According to PBEsol, VLi3S4 (P-43m, cubic) has a calculated density of 1.627 g cm⁻³, an avg. NN distance r_NN of 2.255 Å, a lattice parameter a of 5.888 Å and a mean V-site bond distance (CN = 4) of 2.142 Å.

Measurements on TiO2 (Pbca) find a = 9.19 Å (oP24, on the paper's own axes) and a density of 4.11 g/cm³ (brookite). At the PBEsol level, brookite TiO2 (Pbca) shows a lattice parameter a of 5.125 Å, a unit-cell parameter b of 9.175 Å, a c-axis length of 5.444 Å, a calculated density of 4.144 g cm⁻³, an avg. NN distance r_NN of 1.879 Å and a minimum nearest-neighbour distance for Ti of 1.861 Å.

According to PET-OMat-S (machine-learned potential), ordered Cd0.6Zn0.4S0.8Se0.2 (R3m, rhombohedral) has a Hill shear modulus of 20.97 GPa, a Young's modulus E in the Hill approximation of 55.79 GPa, an elastic tensor component C11 of 83.99 GPa, an elastic tensor component C12 of 38.09 GPa, an elastic tensor component C13 of 36.58 GPa and an elastic tensor component C33 of 105.0 GPa.

According to PBEsol, ordered Sn0.125Ge0.875 (Pmm2, orthorhombic) has a formation enthalpy of 0.0 eV per atom.

At the MACE-MPA-0 (machine-learned potential) level, Ga2ZnSiO6 (I4/m, tetragonal) shows a formation enthalpy of -1.7 eV per atom.

At the LDA level, TiSiO4 (Cmmm, orthorhombic) shows an average volume per atom of 9 A^3/atom.

According to PBEsol, HgCd5Se6 (P-3m1, trigonal) (cell parameters taken from Cd5HgS6) has an avg. NN distance r_NN of 2.705 Å and a mean Se-site bond distance (CN = 6) of 2.708 Å.

According to Stillinger-Weber (force field), ordered Cd0.5Zn0.5S0.75Se0.25 (P3m1, trigonal) (biaxially strained by +1.5% in the (0001) plane) has a ΔE vs. the undeformed cell of 4.444 meV atom⁻¹ and a ⟨σ_∥⟩ (tension positive) of 2.039 GPa.

At the RPBE+D3 level, LaAlGe (I41md) (remark: doubtful) shows a density of states within about 0.2 eV of the Fermi energy of 0.233 states/eV per atom.

According to optB88-vdW, Ge3Br2I4 (P-3m1, trigonal) (biaxially strained by +1% in the (0001) plane) has a calculated minimum direct band gap of 1.110 eV.

At the SevenNet-0+D3(BJ) (machine-learned potential) level, MnKRbF4 (I4mm, tetragonal) (biaxially strained by +1.5% in the (100) plane) shows an average volume per atom of 18 A^3/atom.

According to PET-MAD-S 1.6+D3(BJ) (machine-learned potential), Se (P3_121, trigonal) (biaxially strained by -1% in the (0001) plane) (remark: doubtful: it relaxed to a cell whose proportions differ from the given one's by over 8%) has a ΔE vs. the undeformed cell of 0.299 meV atom⁻¹ and a ⟨σ_∥⟩ (tension positive) of -0.182 GPa.

At the WC level, Ti2HfN3 (I4/mmm, tetragonal) (remark: doubtful: it includes the strain energy of another functional's geometry) shows a formation enthalpy of -1.9 eV per atom.

According to PET-OMat-S (machine-learned potential), Al4PAs2Sb (Cm) has an incompressibility of 64 GPa.

At the PBEsol level, SnCs4TeS3 (Cc, monoclinic) shows an electron effective mass m* of 0.52 m₀.

In experiments on SiC (R3m), the volume is 10.33 Å³/atom (diffraction). According to PBE+D3, 4H-SiC (starting from the P63mc structure) has an average volume per atom of 10 A^3/atom.

According to PBEsol, WTaO5 (Amm2, orthorhombic) has a longest O bond length in the first coordination shell of 2.127 Å.

According to MACE-MPA-0+D3(BJ) (machine-learned potential), ordered CoGe0.5Si0.5 (P2_1, monoclinic) (-1.5% strain applied along the [100] axis) has a ΔE vs. the undeformed cell of 2.514 meV atom⁻¹ and a longitudinal stress in uniaxial tension (+) or compression (−) of -4.902 GPa.

At the HSE06@PBE level, RbGaO2 (Fd-3m) (-1% biaxial strain in the (001) plane) shows a calculated E_gap of 4.3 eV.

According to PBEsol, TiBaSe3 (Amm2, orthorhombic) has a formation enthalpy of -1.4 eV per atom.

At the SevenNet-0+D3(BJ) (machine-learned potential) level, ordered Mg0.5Zn0.5In2O4 (F-43m, cubic) shows an average volume per atom of 13 A^3/atom.

According to PET-OMat-S (machine-learned potential), MnCo2CuGe2 (P-3m1, trigonal) (+4.5% [1-100]/[0001] shear strain) has a ΔE vs. the undeformed cell of 2.253 meV atom⁻¹ and a stress in shear of 1.322 GPa.

In the lab, S (octahedral (orthorhombic), Fddd) at ambient pressure shows a density of 2.07 g/cm³ (273 K). According to PBE+D3(BJ), S (P3_221, trigonal) (pressurized to 1 GPa) has a lattice parameter a of 4.139 Å, a c-axis length of 4.438 Å, a calculated density of 2.426 g cm⁻³, an avg. NN distance r_NN of 2.088 Å and a mean S-site bond distance (CN = 6) of 2.900 Å.

Measurements on unstrained Si3N4 (P63/m) find a volume of 10.40 Å³/atom (295 K, diffraction). At the GFN1-xTB (tight binding) level, willemite-II Si3N4 (I-43d, cubic) (biaxially strained by +1% in the (001) plane) shows an average volume per atom of 11 A^3/atom.

At the MACE-MPA-0 (machine-learned potential) level, Pt4MoTaSi6 (Pm, monoclinic) (-0.8% strain applied along the [001] axis) shows a ΔE vs. the undeformed cell of 0.711 meV atom⁻¹ and a longitudinal stress in uniaxial tension (+) or compression (−) of -1.869 GPa.

At the PBEsol level, Co3Zn2O8 (P63mc) (+0.5% biaxial strain in the (0001) plane) shows a net spin moment of 0.2 μB per atom.

At the PBEsol level, LaLiCs2I6 (Fm-3m, cubic) shows a hole conductivity effective mass (directional harmonic mean) of 1.045 m₀.

According to PBEsol, PdPt3Si4 (Pm, monoclinic) (biaxially strained by +1.2% in the (100) plane) has a longest Pd bond length in the first coordination shell of 2.923 Å and an out-of-plane strain normal to (100) of -1.075 %.

At the PBEsol level, Al2YSc2N5 (R-3m, rhombohedral) shows a calculated minimum direct band gap of 1.320 eV.

According to CHGNet 0.3.0 (machine-learned potential), a free-standing 2D crystal of SnGeRhVTe6 (+2.4% equibiaxial in-plane strain) has a ΔE vs. the undeformed cell of 4.615 meV atom⁻¹ and an average in-plane stress (tensile positive) of 0.684 N/m.

According to PBEsol, Co4N (P-43m, cubic) has an average volume per atom of 10 A^3/atom.

At the r²SCAN level, LuNaS2 (R-3m, rhombohedral) (+3.6% [1-100]/[11-20] shear strain) shows a lowest q = 0 optical phonon frequency ν_opt (minus sign if imaginary) of 116.9 cm-1.